## L12 PdCu₃, +1.5% axial strain along [110] at fixed cross-section
WC results
theoretical Eg: 0.0 eV
experimental value: unstrained PdCu3 (Fm-3m): band gap = 0 eV (a metal, no gap)

## TiGe2 [I4/mmm]
OFR2 results
electronic DOS in a window of about ±0.2 eV centered on the Fermi energy: 0.908 states/eV per atom
mean Fermi speed: 4.337 10⁵ m/s

## IrCo₃Ni [Imm2, No. 44], under biaxial strain of +2% in the (010) plane
PBEsol+DMFT results
largest screened d-shell local moment in the paramagnetic phase: 0.934 μB
largest unscreened (instantaneous) d-shell local moment: 1.660 μB
QP mass enhancement: 2.105

## Ti₂ZrSe₂Te₄ [P3m1, No. 156], under biaxial strain of +0.8% in the (0001) plane
rVV10 results
electronic DOS in a window of about ±0.2 eV centered on the Fermi energy: 0.729 states/eV per atom
strain energy: 1.143 meV atom⁻¹
direction-averaged in-plane stress σip (positive for tension): 0.719 GPa

## inverse Heusler Mn₂CoAl
HSE06 results
remark: doubtful
magnetic moment per atom: 0.5 μ_B/atom
experimental value: saturation moment per atom = 0.5 μB (inverse Heusler)

## CoPt [P-3m1, No. 164]
EAM (force field) results
lowest Γ-point phonon frequency excluding acoustic modes (imaginary reported as negative): 61.97 cm^-1

## ZnTl2CdF6 [P4/mmm], at 3 GPa
HSE06 results
unit cell dimension a: 4.290 Å
unit cell dimension c: 8.446 Å
density: 7.485 g/cc
average distance from each atom to its closest neighbor: 2.245 Å
average nearest-neighbor distance at the 6-coordinate Zn site: 2.080 Å

## CdSbS2Cl [C2/m]
HSE12 results
theoretical Eg: 2.6 eV

## Rb₂PbTe₂ [Ibam, No. 72]
PET-OMAD-S (machine-learned potential) results
volume: 46 Å3/atom

## Pd₆SbTe₂ [I4mm, No. 107], under biaxial strain of +0.5% in the (001) plane
PET-OMAD-S (machine-learned potential) results
volume: 19 Å3/atom

## L12 Pd₃Sn [Pm-3m, No. 221]
PBEsol results
R at 589 nm: 68.34 %
real refractive index (589 nm): 3.370
k at 589 nm: 4.845
k at 193 nm: 1.809

## RbTaP2O8 [C2/m], +1% uniaxial strain along [001]
AM05 results
theoretical smallest valence-to-conduction band gap at the same k-point: 3.535 eV

## Ca3Ga3Si2SbO14 [P321]
SevenNet-l3i5 (machine-learned potential) results
remark: without LO-TO splitting
highest phonon wavenumber at q = 0 (without LO–TO splitting): 945 cm^-1

## Li₃AuS₂ [R32, No. 155]
r2SCAN results
volume: 22 Å3/atom
experimental value: Li3AuS2 (Ibam): volume = 17.04 Å³/atom (153 K, diffraction)

## KAgO2 [Pmmm], -3% biaxial strain in the (001) plane, other dimensions held
r2SCAN results
strain energy: 15.79 meV atom⁻¹
direction-averaged in-plane stress σip (positive for tension): -5.388 GPa

## NbMo₃Se₇Te [P3m1, No. 156], under biaxial strain of +2% in the (0001) plane
LDA+SOC results
remark: doubtful: the average over energy may be far from the value at the Fermi level itself, and can even change the other way
electronic DOS in a window of about ±0.4 eV centered on the Fermi energy: 0.258 states/eV per atom